DFT results

When orthorhombic Rb2Ni6O7 in Pnnm is calculated with PBE+U, the cell volume per atom is 13.0 Å^3/atom.
When berndtite (tin(IV) sulfide) in P-3m1 is calculated with DFT-LDA, the cell volume per atom is 21.6 Å^3/atom.
When rhombohedral ordered Sc0.5In0.5N in R-3m is calculated with MACE-MPA-0+D3(BJ) (machine-learned potential), the cell volume per atom is 11.8 Å^3/atom.
When tetragonal SrSe2 in I4/mmm is calculated with PET-MAD-S 1.6 (machine-learned potential), the cell volume per atom is 30.5 Å^3/atom.
When orthorhombic ordered FeSn0.25Ge1.75 in Amm2 is calculated with SevenNet-l3i5 (machine-learned potential), the cell volume per atom is 15.1 Å^3/atom.
We ran DFT-LDA on cubic Ta (tantalum metal) in Fm-3m and found that its cell volume per atom is 17.7 Å^3/atom. When Ta (P-421m) is measured, the volume is 18.34 Å³/atom (diffraction).
We ran PET-OMAD-S (machine-learned potential) on NaAgSc2Te4 in P4/mmm and found that its cell volume per atom is 25.6 Å^3/atom.
When tetragonal lanthanum oxychloride is calculated with MACE-MPA-0 (machine-learned potential), the cell volume per atom is 19.6 Å^3/atom. As measured, it has a volume of 19.46 Å³/atom (diffraction).
We ran PBE+D3 on PbSi4C5 in R3m and found that its cell volume per atom is 11.8 Å^3/atom.
When cubic GeTe (germanium monotelluride) in F-43m is calculated with rev-vdW-DF2, the cell volume per atom is 39.1 Å^3/atom. Experimentally, GeTe (Fm-3m) has a volume of 27.27 Å³/atom (diffraction).
When monoclinic ordered W0.5Mo0.5Te2 in P2_1/m (-2.4% uniaxial deformation along [010]) is calculated with r²SCAN+D3(BJ), the cell volume per atom is 25.8 Å^3/atom.
We ran r2SCAN meta-GGA on rhombohedral CuSbTe2 (copper antimony ditelluride) in R3m and found that its cell volume per atom is 31.7 Å^3/atom.